First-principles data

formula; space group; system; method; remark; result; experimental value
RuIr₈; I4/mmm; +3% uniaxial strain along [100]; vdW-DF2; -; density of states within about 0.2 eV of the Fermi level 0.903 states/eV per atom; -
ordered Sr₀.₅Ca₁.₅Si₀.₅Ge₀.₅; Cm; -; PBEsol; -; formation energy -0.6 eV per atom; -
Nb₁₁Ta; Cmmm; -; OFR2; -; density of states within about 0.4 eV of the Fermi level 1.440 states/eV per atom; -
ZnS; P3m1; at 6 GPa; HSE06; -; volume 19 Å³ per atom; ZnS (4-layer polytype, P63mc) at ambient pressure: volume = 19.81 Å³/atom (diffraction)
BaCuZn₂; Cmcm; +1.5% uniaxial strain along [100], other dimensions held; PBEsol; -; "density of states within about 0.2 eV of the Fermi level 0.513 states/eV per atom; energy relative to the unstrained cell 1.321 meV/atom; uniaxial stress, positive in tension 1.228 GPa"; -
Cd6S2Se3Te; Pm; -; r2SCAN; -; "lattice constant a 7.489 Å; lattice constant b 4.335 Å; lattice constant c 10.60 Å; density 5.324 g/cm³; mean distance to the nearest neighbour 2.611 Å; β of the conventional cell 90.22 °"; -
Cd2SnPbPAs3; P1; -; PBEsol; -; "lattice constant a 6.068 Å; lattice constant b 6.109 Å; lattice constant c 7.400 Å; density 5.981 g/cm³; mean distance to the nearest neighbour 2.583 Å; shortest distance from Sn to its first shell of neighbours 2.536 Å"; -
Ti₄PtS₁₀; C2/m; -; r²SCAN+rVV10; -; "lattice constant a 29.26 Å; lattice constant b 3.450 Å; lattice constant c 5.732 Å; density 4.059 g/cm³; mean distance to the nearest neighbour 2.409 Å; β of the conventional cell 90.59 °"; -
KLi₂LaCl₆; R3; -; r2SCAN; -; formation energy -2.3 eV per atom; -
Ba₂Fe₂OSe₂Cl₂; I4/mmm; -; PBEsol; -; magnetic moment 0.9 μB per atom; -
Ti₃Cu₄; I4/mmm; -1.6% uniaxial strain along [001]; PBEsol; -; magnetic moment 0.0 μB per atom; -
C₆H₈N₃S₅Re; P1̄; -; rVV10; -; bulk modulus 15 GPa; -
CsRbCdNiF6; F-43m; spins alternating (111) planes; AM05; -; magnetic moment 0.0 μB per atom; -
Cd5Be3S7Te; Cm; -; M11; -; calculated band gap 7.0 eV; -
Ti2TaRh; Ama2; -; LAK; -; density of states within about 0.2 eV of the Fermi level 0.965 states/eV per atom; -
In3Na2TiO6; C2/m; -; HSE06; -; magnetic moment 0.1 μB per atom; -
Gd₂Zn₂Cu; C2/m; -; PBEsol; -; calculated band gap 0.0 eV; -
fergusonite CeNbO₄; -; -; PBEsol; -; volume 13 Å³ per atom; volume = 13.52 Å³/atom (diffraction)
FeNi₃S₄; P4̄3m; +3% biaxial strain in the (001) plane, other dimensions held; PBEsol; -; "density of states within about 0.2 eV of the Fermi level 0.586 states/eV per atom; spin polarisation near the Fermi level 40.71 %; largest spin moment on one atom 0.929 μB; magnetocrystalline anisotropy (positive for an easy axis) -0.003 meV/atom; magnetocrystalline anisotropy per volume (positive for an easy axis) -0.028 MJ/m³; orbital moment of the most magnetic element -0.006 μB"; -
SrCaSnPbTe₄; P2/m; +1% uniaxial strain along [010]; HSE06; -; "longest distance from Pb to its first shell of neighbours 3.295 Å; mean transverse strain -0.285 %"; -
AgAu₂PdIn₂; P3m1; -; MACE-MPA-0 (machine-learned potential); -; lowest optical phonon at the zone centre (negative if imaginary) 43.18 cm⁻¹; -
SnMgSSe; -; sheet, +1.5% biaxial strain in its plane; PBEsol; -; "mean distance to the nearest neighbour 2.561 Å; height between the outermost atoms 4.661 Å; shortest distance from Se to its first shell of neighbours 2.759 Å; longest distance from Se to its first shell of neighbours 2.759 Å"; -
MgZn₅Se₆; P6̄2m; -; GLLB-SC; -; electron effective mass 0.13 electron masses; -
CaV3O8; C2/m; -; optB88-vdW; doubtful: it includes the strain energy of another functional's geometry; formation energy -2.9 eV per atom; -
V₇Cu; I4/mmm; -; HSE06; -; volume 13 Å³ per atom; -
Nb₂Sn₃S₁₀; C2/m; +4.5% shear strain between [010] and [100]; r²SCAN+D3(BJ); -; "energy relative to the unstrained cell 4.939 meV/atom; shear stress 1.989 GPa"; -
In₃AsSb₂; P3̄m1; P3m1 order with 33% unlike pairs; PBEsol+D3(BJ); doubtful: a label or description may not fit the structure that was computed; density of states within about 0.4 eV of the Fermi level 0.545 states/eV per atom; -
C₈H₈BrNO₂; P2₁; -; DD-RSH-CAM; -; calculated smallest direct gap 5.361 eV; -
Cr₃B₄; Immm; at 12 GPa; r2SCAN; -; volume 8 Å³ per atom; Cr3B4 (Immm) at ambient pressure: volume = 8.20 Å³/atom (diffraction)
Ta₅VCo₁₀; Immm; -; r2SCAN; doubtful: it relaxed to a cell whose proportions differ from the given one's by over 8%; volume 13 Å³ per atom; -
C₆H₆; Pbca; +1.5% biaxial strain in the (010) plane; HSE06+D3(BJ); doubtful: the cell isn't fully relaxed; "calculated smallest direct gap 5.484 eV; hole mass (harmonic mean over directions) 2.290 m_e; energy relative to the unstrained cell 0.164 meV/atom; mean in-plane stress, positive in tension 0.118 GPa"; unstrained C6H6 (Pbca): band gap = 7.6 eV (lower end of the quoted range of measured gaps)
TaRuAl; Amm2; -; r2SCAN; -; density of states within about 0.4 eV of the Fermi level 0.778 states/eV per atom; -